First-principles data

ScCr3Se4S2 in P-1 was studied in r²SCAN, where its average electron effective mass equals 0.38 mₑ.
ordered Ba0.5Sr0.5Hg2 in P6/mmm, No. 191 was studied in r²SCAN, where its ρ equals 9.30 g/cm³, its energy relative to competing phases equals -1 meV atom⁻¹, its energy of cohesion equals 1.52 eV per atom and its density of states at the Fermi energy equals 0.73 per eV per atom.
Within r²SCAN, harmonic, FeNiSi2 in P21, No. 4 (element: Ni) is found to have a lowest zone-center optical phonon frequency from r2SCAN (imaginary modes shown as negative) of 173 cm-1, a r2SCAN wavenumber of the highest optical mode at Γ excluding the non-analytical term of 459 cm-1, a lowest r2SCAN vibrational frequency among modes that double the unit cell (negative for an imaginary mode) of 137 cm-1, a wavenumber of the largest imaginary mode at the r²SCAN level (written as negative, 0 if absent) of 0 cm-1, a maximum phonon frequency (r2SCAN) of 484 cm-1 and an avg. phonon freq. (DFT, r2SCAN) of 288 cm-1.
rock-salt TaC in Fm-3m was studied in anisotropic Eliashberg theory in PBEsol, with spin-orbit coupling, where its Tc within anisotropic Migdal-Eliashberg theory (SOC included) equals 8.1 K.
Within HSE06, NaCuZrSe3 in Pnma is found to have a theoretical smallest valence-to-conduction band separation at the same k-point of 1.04 eV. Experimentally, it has a band gap of 1.0 eV (powder, diffuse reflectance).
Within PBEsol, Na5Si(PO4)3 in R32 (remark: without LO-TO splitting) is found to have a highest optical phonon frequency at Γ of 1146 cm-1.
Ca3Tl2Pb7H4 in P4/mmm, No. 123 was studied in r²SCAN+rVV10, from the Fermi surface, where its average Drude plasma frequency equals 4.87 eV.
Li6Mg3N4 in P3m1 (ion: Li, by: vacancy) was studied in the learned potential PET-MAD (on structures that it relaxed and DFT didn't), where its MLIP energy barrier for lithium migration via the vacancy mechanism equals 0.73 eV.
Within r²SCAN+rVV10, BaPoO3 in R-3c, No. 167 is found to have a total magnetic moment per atom of 0.0 μB per atom.
Zn2P2Se6 in R-3, No. 148 was studied in r²SCAN, where its average electron effective mass equals 0.21 mₑ.
Within r²SCANh, BaAs2Te2S2 in P-1 is found to have a theoretical smallest valence-to-conduction band separation at the same k-point of 0.75 eV, a theoretical band gap including spin-orbit coupling of 0.70 eV and a ρ of 4.45 g/cm³.
SrPd2 in P63/mmc, No. 194 was studied in r²SCAN, where its ρ equals 8.19 g/cm³, its energy relative to competing phases equals 32 meV atom⁻¹, its energy of cohesion equals 3.96 eV per atom and its density of states at the Fermi energy equals 0.22 per eV per atom. Experimentally, SrPd2 (Cu2Mg type (C15), Fd-3m) has a density of 8.474 g/cm³.
Within r²SCAN+rVV10, RbTlIn3Br5 in P1 is found to have a ρ of 5.43 g/cm³ and an energy of cohesion of 2.86 eV per atom.
TiVW4 in P4/mmm, No. 123 was studied in r²SCAN, where its ρph(300 K) along the most conductive axis equals 8.15 μΩ-cm, its ratio of the resistivity along the least conductive direction to that along the most conductive equals 1.77, its r2SCAN electron-phonon resistivity at 77 K in the Ziman approximation equals 1.19 μΩ-cm, its phonon-limited temperature coefficient of resistivity α (r2SCAN, 300 K) equals 0.38 % per K, its Drude relaxation time at room temperature (r2SCAN) equals 13.2 fs and its intraband plasma energy at the r2SCAN level equals 6.23 eV.
TlWO3 in Pm-3m, No. 221 was studied in r²SCAN (remark: the magnetic order is undecided), where its total magnetic moment per atom equals 0.0 μB per atom.
Bi3SbBrCl3 in C2/m, No. 12 was studied in r²SCAN+rVV10, where its V/N equals 32 Å³/atom.
Within HSE06, Ba2ScHO3 in P4/nmm, No. 129 is found to have a theoretical smallest valence-to-conduction band separation at the same k-point of 5.05 eV.
SbAsO4 in P21/m, No. 11 was studied in r²SCAN+D4, where its total magnetic moment per atom equals 0.0 μB per atom.
Within HSE06, SnGeO3 in R-3, No. 148 is found to have a theoretical bandgap of 3.3 eV.
Within r²SCAN+rVV10, LiPt2S3 in P63mc is found to have a ρ of 7.47 g/cm³, an energy relative to competing phases of 68 meV atom⁻¹ and an energy of cohesion of 4.53 eV per atom.
MoTc2C in R-3m was studied in r²SCAN, where its ρ equals 10.05 g/cm³, its energy relative to competing phases equals 131 meV atom⁻¹, its energy of cohesion equals 6.39 eV per atom and its density of states at the Fermi energy equals 0.61 per eV per atom.
LiInW2O8 in C2/c was studied in r²SCAN, of the electrons alone, at long wavelengths, where its index of refraction equals 2.089 and its birefringence equals 0.153.
MnPtBr6 in R-3, No. 148 was studied in r²SCAN+U+rVV10, where its V/N equals 26 Å³/atom.
Os2TaGa in Fm-3m, No. 225 was studied in r²SCAN, where its V/N equals 15 Å³/atom.
Na3SnS3 in R-3, No. 148 was studied in HSE06, where its theoretical bandgap equals 2.7 eV.
Within r²SCAN, CsBe2(BO3)F2 in R32, No. 155 (temperature: 300) is found to have a lattice thermal conductivity along the most conductive direction at room temperature (BTE, r2SCAN) of 4.24 W/m·K, an average lattice thermal conductivity κL at room temperature without isotope scattering (Boltzmann transport equation, r2SCAN) of 3.31 W/m·K, a four-phonon scattering fraction for heat-carrying modes at room temperature from the Boltzmann transport equation with r2SCAN of 21 % and a r2SCAN BTE mean free path Λ50 at 50% thermal conductivity accumulation at room temperature of 5.2 nm.
2H-PbI2 in P-3m1 was studied in HSE06, where its theoretical bandgap equals 2.9 eV. When it is measured, the band gap is 2.57 eV (hexagonal).
Within r²SCAN+rVV10, HgPb5Bi2 in Pmmm, No. 47 is found to have a ρ of 11.39 g/cm³, an energy relative to competing phases of 23 meV atom⁻¹, an energy of cohesion of 2.63 eV per atom and a density of states at the Fermi energy of 0.42 per eV per atom.
Within r²SCAN, CaAgSb in P-62m, No. 189 is found to have a ρ of 6.02 g/cm³, an energy relative to competing phases of -76 meV atom⁻¹, an energy of cohesion of 3.31 eV per atom and a density of states at the Fermi energy of 0.00 per eV per atom.
Within r²SCAN, Cs2Au in Cmcm is found to have a total magnetic moment per atom of 0.0 μB per atom.
Ta5Mo2Re in P4mm, No. 99 was studied in PBEsol, where its room-temperature resistivity equals 8 μΩ-cm.
Rb2KScBr6 in Fm-3m, No. 225 was studied in r²SCAN+rVV10, where its total magnetic moment per atom equals 0.0 μB per atom.